We ran r²SCAN on moganite (SiO2) (space group C2/c) (-1% uniaxial strain along [001]) (remark: doubtful) and found that its hole effective mass (harmonic mean over directions) is 3.156 mₑ. We ran PBE on GaAlS3 (space group Cm) (remark: doubtful) and found that its hole effective mass (harmonic mean over directions) is 1.077 mₑ. We ran PBE on InAl₄P₅ (space group R3m) and found that its hole effective mass (harmonic mean over directions) is 0.388 mₑ. We ran PBE on an isolated sheet of AgInI₂ (+1.6% uniaxial strain along the shortest lattice vector, other dimensions fixed) (remark: doubtful) and found that its hole effective mass (harmonic mean over directions) is 0.936 mₑ. When Al₄N₃P (space group P6̄m2) is calculated with PBE+D3(BJ), the hole effective mass (harmonic mean over directions) is 1.494 mₑ. When smithsonite (ZnCO3) (space group R-3c) (at 10 GPa) is calculated with optB88-vdW, the hole effective mass (harmonic mean over directions) is 1.647 mₑ. When Na₃VAs₂Cl₂ (space group Fmm2) (with the lattice vectors of Na₃VP₂Cl₂) is calculated with PBE, the hole effective mass (harmonic mean over directions) is 0.873 mₑ. We ran PBE+D3(BJ) on Hf2ZrS5Se (space group P3m1) (+1.5% biaxial strain in the (0001) plane) and found that its hole effective mass (harmonic mean over directions) is 0.319 mₑ, its strain energy per atom is 4.583 meV per atom and its half-trace of the in-plane stress tensor (compression negative) is 2.295 GPa. When Pb₂ScTaO₆ (space group Amm2) is calculated with r²SCAN, the hole effective mass (harmonic mean over directions) is 0.645 mₑ. When MgInAlO₄ (space group R3m) (at 3 gigapascals) is calculated with PBEsol, the hole effective mass (harmonic mean over directions) is 2.474 mₑ. When Bi₂O₂Se (space group I4/mmm) (at 3 gigapascals) is calculated with r2SCAN+D3(BJ), the hole effective mass (harmonic mean over directions) is 0.520 mₑ. In the lab, Bi2O2Se (I4/mmm) at ambient pressure shows a hole mass of 2.41 m_e (single crystal, longitudinal, ARPES). We ran PBEsol on GeO₂ (space group C222₁) (remark: doubtful) and found that its hole effective mass (harmonic mean over directions) is 4.243 mₑ. We ran PBEsol on cubic perovskite KNbO₃ (-2.4% strain along [111], no Poisson relaxation) (remark: doubtful) and found that its hole effective mass (harmonic mean over directions) is 1.444 mₑ. We ran r²SCAN on RbScO₂ (space group P6₃/mmc) ((0001) in-plane biaxial strain of -1.5%) and found that its hole effective mass (harmonic mean over directions) is 1.290 mₑ, its strain energy per atom is 5.968 meV per atom and its half-trace of the in-plane stress tensor (compression negative) is -4.482 GPa. When Ti₂GeO₆ (space group C2) is calculated with vdW-DF2 (remark: doubtful), the hole effective mass (harmonic mean over directions) is 3.550 mₑ. We ran LDA on HfZr3S8 (space group P-43m) (remark: doubtful) and found that its hole effective mass (harmonic mean over directions) is 0.558 mₑ. We ran PBEsol on AlGaMgO₄ (space group R3m) ((112̄0) in-plane biaxial strain of +2.4%) and found that its hole effective mass (harmonic mean over directions) is 1.464 mₑ, its strain energy per atom is 8.349 meV per atom and its half-trace of the in-plane stress tensor (compression negative) is 5.550 GPa. When In₂GaAlP₄ (space group Pmm2) is calculated with PBE, the hole effective mass (harmonic mean over directions) is 0.198 mₑ, the VRH shear modulus G is 38.68 GPa, the Young's modulus (Voigt–Reuss–Hill average) is 97.73 GPa, the Voigt-Reuss-Hill Poisson ratio ν_VRH is 0.263 and the theoretical Vickers hardness (H_v, empirical model) is 5.841 GPa. When Lu₄Ag₂LiCuS₈ (space group Cm) ((001) in-plane biaxial strain of -1.5%) is calculated with PBEsol, the hole effective mass (harmonic mean over directions) is 0.523 mₑ, the strain energy per atom is 3.874 meV per atom and the half-trace of the in-plane stress tensor (compression negative) is -1.985 GPa. We ran PBEsol on cristobalite-like GeSe2 (space group I-42d) (-1.6% uniaxial strain along [100]) and found that its hole effective mass (harmonic mean over directions) is 0.365 mₑ, its strain energy per atom is 0.378 meV per atom and its uniaxial stress σ (positive in tension) is -0.224 GPa. We ran PBEsol on GaBP₂ (space group R3m) and found that its hole effective mass (harmonic mean over directions) is 0.258 mₑ, its VRH shear modulus G is 80.80 GPa, its Young's modulus (Voigt–Reuss–Hill average) is 195.2 GPa, its elastic constant C11 is 212.8 GPa and its elastic constant C12 is 51.56 GPa. We ran r2SCAN+rVV10 on ReCu₂Cl₆ (space group R3̄) (remark: not the ground state) and found that its hole effective mass (harmonic mean over directions) is 2.105 mₑ and its highest spin moment of any atom is 1.732 μ_B. We ran PBE on KNaMg₂As₂ (space group P4mm) (remark: doubtful) and found that its hole effective mass (harmonic mean over directions) is 0.293 mₑ. We ran LAK on Si2C3 (space group I-4m2) (-2.4% uniaxial strain along [001]) (remark: doubtful) and found that its hole effective mass (harmonic mean over directions) is 0.876 mₑ.